| compound | space group | case | theory | remark | result | experiment |
|---|---|---|---|---|---|---|
| Ga$_{4}$ScZr | F$\bar{4}$3m | - | r2SCAN-L | - | DOS within ~0.2 eV of E$_{F}$ 0.435 states/eV per atom | - |
| AgBaSn$_{3}$ | I4mm | - | r²SCAN | without LO-TO splitting | highest Γ-point phonon frequency 158 cm⁻¹ | - |
| BaO$_{2}$Zn | P3$_{1}$21 | - | GGA-PBEsol | - | lowest zone-center optical phonon frequency (negative if imaginary) 69.27 cm⁻¹; isotropic average of the lattice thermal conductivity tensor at 300 K 2.482 W/m-K; lattice thermal conductivity κ$_{⊥}$ (normal to c) at 300 K 2.374 W/m-K; c-axis κ$_{lat}$ at 300 K 2.697 W/m-K; average κ$_{L}$ at 300 K (isotopically pure) 2.489 W/m-K | - |
| BiGaO$_{3}$ | Cm | - | SevenNet-0 (machine-learned potential) | - | mean atomic volume 13.7 Å3/atom | - |
| 3R-Se$_{2}$Ta | R3m | at a pressure of 6 GPa | HISS | - | DOS within ~0.2 eV of E$_{F}$ 0.585 states/eV per atom; average Fermi velocity 3.661 10⁵ m/s | - |
| C$_{2}$CuV$_{4}$Zn | P$\bar{6}$m2 | - | GGA-PBEsol | - | elastic constant C$_{44}$ 71.45 GPa; Poisson's ratio (Voigt–Reuss–Hill average) 0.295; isotropic aggregate V$_{P}$ 6.775 km s⁻¹; S-wave velocity of the polycrystalline material 3.654 km s⁻¹; Θ$_{D}$ (elastic) 540.0 K | - |
| CY$_{2}$ electride | R$\bar{3}$m | - | RPA@r2SCAN | - | E$_{f}$ -0.44 eV atom⁻¹ | - |
| Ca$_{3}$Cu$_{2}$FeO$_{6}$ | C2/m | - | PBEsol+SOC | doubtful: it includes the strain energy of another functional's geometry | formation energy referenced to the P4/mmm phases of CaCuO$_{2}$ and CaFeO$_{2}$ -25.72 meV/atom | - |
| GaAl2N3 | Cmc21 | - | HISS | - | calculated band gap 5.74 eV | GaAl2N3 (alloy, P63mc): band gap = 4.87 eV (film, optical transmittance and reflectance) |
| ZrTiGe2O8 | Immm | - | PET-OMAD-S (machine-learned potential) | - | bulk modulus B$_{0}$ 213 GPa | - |
| FeGePdRh | F$\bar{4}$3m | - | GGA-PBEsol | doubtful: the cell is unstable against strain in DFT | elastic constant C$_{11}$ 120.3 GPa; elastic constant C$_{12}$ 236.8 GPa; elastic constant C$_{44}$ 58.53 GPa | - |
| MgCdZn2Te4 | Cm | - | r²SCAN | - | average electron effective mass 0.13 mₑ | - |